DFT results

## Ca₂Pt₃PdSi₄ in No. 21
SCAN+rVV10 results
density of states within about 0.4 eV of the Fermi level: 0.389 states/eV per atom

## YNi₄In in No. 216, V_In×, simulation box of 24 atoms
HSE results
density of states within about 0.4 eV of the Fermi level: 0.513 states/eV per atom

## Ba₂Au₃AgGa₄ in No. 115
r²SCAN results
density of states within about 0.4 eV of the Fermi level: 0.514 states/eV per atom

## TiPt₂S₂Se₄ in No. 164, Cl_Se (site 1 of 2), 1 out of 16
GFN1-xTB (tight binding) results
remark: doubtful: it relaxed to a cell whose proportions differ from the given one's by over 8%
density of states within about 0.4 eV of the Fermi level: 1.043 states/eV per atom

## Co6Al5Ga3 in Pm
N12 results
density of states within about 0.4 eV of the Fermi level: 0.695 states/eV per atom

## Mg5PdZn2 in Fmmm, Ag substituting for Pd, 1 in 4
rev-vdW-DF2 results
remark: doubtful
density of states within about 0.4 eV of the Fermi level: 0.311 states/eV per atom

## CoAu₂CuSn₄ in No. 156, Cu_Au× (next to 1 Au, 1 Cu and 6 Sn), simulation box of 32 atoms
HSE12s results
density of states within about 0.4 eV of the Fermi level: 0.339 states/eV per atom

## BaCd₂ in No. 74, Sr_Ba, 1 out of 8
GGA-PBEsol results
density of states within about 0.4 eV of the Fermi level: 0.754 states/eV per atom

## ZnGa3Al12 in P4/mmm, neutral Al vacancy (site 1 of 5), 32-atom cell
r²SCAN results
density of states within about 0.4 eV of the Fermi level: 0.369 states/eV per atom

## Mg₅Zn in No. 47, Al_Zn, 1 out of 12
optB88-vdW results
density of states within about 0.4 eV of the Fermi level: 0.354 states/eV per atom

## MnN in No. 139
BEEF-vdW results
density of states within about 0.4 eV of the Fermi level: 0.488 states/eV per atom
largest spin moment on one atom: 3.019 μB
experiment: MnN (theta-MnN, tetragonally distorted NaCl type, I4/mmm): ordered moment 3.3 μB (for Mn, 300 K, neutron powder diffraction)

## NbRh in No. 10, Pt_Rh (site 2 of 2), 1 out of 12
HSE results
density of states within about 0.4 eV of the Fermi level: 0.693 states/eV per atom

## YPd₅Te in No. 123
LDA results
density of states within about 0.4 eV of the Fermi level: 0.365 states/eV per atom

## In₃Se₄ in No. 166, Ta_In (6-fold site), 8.33% Ta-doped
LDA results
density of states within about 0.4 eV of the Fermi level: 0.348 states/eV per atom

## Hf₂Ta₂Se₇Te in No. 6, V_Se× (site 3 of 7), simulation box of 24 atoms
optB88-vdW results
density of states within about 0.4 eV of the Fermi level: 0.316 states/eV per atom

## Si₅C in No. 8, Sb_Si (site 3 of 10), 1 out of 30
HSE results
density of states within about 0.4 eV of the Fermi level: 0.093 states/eV per atom

## RbMnAs in No. 129
GGA-PBEsol results
remark: doubtful: this method may have relaxed the cell to another structure than the given one
density of states within about 0.4 eV of the Fermi level: 0.437 states/eV per atom
largest spin moment on one atom: 3.252 μB
experiment: ordered moment 4.05 μB (for Mn, at 10.6 K, by neutron diffraction)

## ScRh2Pt in P4/mmm, Ag substituting for Rh, 6.25% Ag
GGA-PBEsol results
density of states within about 0.4 eV of the Fermi level: 0.869 states/eV per atom

## Sr₆IrRh in No. 38
r2SCAN+D3(BJ)-ATM+SOC results
density of states within about 0.4 eV of the Fermi level: 0.584 states/eV per atom

## MgMoRh₂ in No. 123, V_Rh×, simulation box of 32 atoms
vdW-DF2 results
density of states within about 0.4 eV of the Fermi level: 0.704 states/eV per atom

## V6SnGe in Pm-3
WC results
density of states within about 0.4 eV of the Fermi level: 1.342 states/eV per atom

## Hf₂CoNi₂Si₄ in No. 156, Siᵢ×, simulation box of 36 atoms
GGA-PBEsol results
density of states within about 0.4 eV of the Fermi level: 0.448 states/eV per atom

## Zr3Ge2 in P4/mbm
r2SCAN+SOC results
density of states within about 0.4 eV of the Fermi level: 0.686 states/eV per atom

## Pt₃Ni₅GeSi₃ in No. 6, V_Pt× (10-fold site), simulation box of 24 atoms
rev-vdW-DF2 results
density of states within about 0.4 eV of the Fermi level: 0.277 states/eV per atom